Computed values

According to PBEsol, Ge1 O8 Si3 (Cmmm, No. 65) has a mean atomic volume of 8.2 Å³ per atom. According to PBE+D3(BJ), Cl8 Sc1 V1 (P2, No. 3) (on the lattice of ScNbCl8) has a CBM effective mass of 3.02 m_e. At the AM05 level, Ni1 Pt1 (R3̄m, No. 166) shows a net spin moment of 0.50 μB per atom. Experiment gives Ni1 Pt1 (disordered, Fm-3m) a saturation moment per atom of 0.25 μB (disordered, vibrating sample magnetometer). At the PBE level, Ba2AgSb (Fm-3m) (+1% biaxial strain in the (110) plane, other dimensions held) (remark: without LO-TO splitting) shows a highest-frequency Γ mode without LO–TO splitting of 85 cm-1. At the PET-MAD-S 1.6 (machine-learned potential) level, N4 Nb2 Ta1 V1 (P3m1, No. 156) (remark: without LO-TO splitting) shows a highest-frequency Γ mode without LO–TO splitting of 716 cm-1. At the PBEsol level, Hf2 In1 Li1 O6 (Pmm2, No. 25) (at 6 GPa) shows a CBM effective mass of 0.51 m_e. At the SevenNet-l3i5 (machine-learned potential) level, C2 Ge2 Si3 Sn1 (Cm, No. 8) (+2% uniaxial strain along [001]) (remark: doubtful: it relaxed to a cell whose proportions differ from the given one's by over 8%) shows a total energy per atom referenced to zero strain of 2.508 meV/atom and a uniaxial stress (+ tensile, − compressive) of 2.342 GPa. At the MACE-MPA-0 (machine-learned potential) level, ReNiAs (F-43m) shows an E_f of 0.70 eV atom⁻¹. At the rev-vdW-DF2 level, tetragonal BiFeO₃ shows a length of lattice vector a of 3.715 Å, a unit cell dimension c of 4.749 Å, a mass density of 7.927 g/cm3 and a nearest-neighbor distance averaged over all atoms of 1.995 Å. Experiment gives BiFeO3 (perovskite, R3c) a density of 8.331 g/cm³ (from unit-cell volume). At the PBEsol level, rutile SnO₂ (+1.5% uniaxial strain along [001]) (remark: doubtful) shows a directional harmonic mean hole mass ⟨1/mh*⟩⁻¹ of 1.300 m_e. According to PBE, C1 Ge1 O1 Pb1 (R3m, No. 160) has a near-Fermi-level density of states (DOS, window half-width ≈ 0.2 eV) of 0.078 states/eV per atom. According to PBE, Se1 Sn1 Te3 V1 (P3m1, No. 156) (remark: doubtful: it includes the strain energy of another functional's geometry) has an E_f of -0.13 eV atom⁻¹. At the LDA level, Ge1 N8 Si5 (Pm, No. 6) (remark: doubtful: it includes the strain energy of another functional's geometry) shows an E_f of -1.31 eV atom⁻¹. According to LDA, Li2MgTl (Fm-3m) has a calculated VBM–CBM gap of 0.00 eV. According to PBEsol, Al1 Ga1 In2 O6 (R3, No. 146) (+2% uniaxial strain along [0001], other dimensions held) has a calculated VBM–CBM gap of 2.08 eV. At the PBE level, FeCoPtNi (Pmmm) (+0.75% biaxial strain in the (001) plane) shows a net spin moment of 1.44 μB per atom. As measured, unstrained FeCoPtNi (alloy, Fm-3m) has a saturation moment per atom of 1.452 μB (50 K, isothermal magnetization).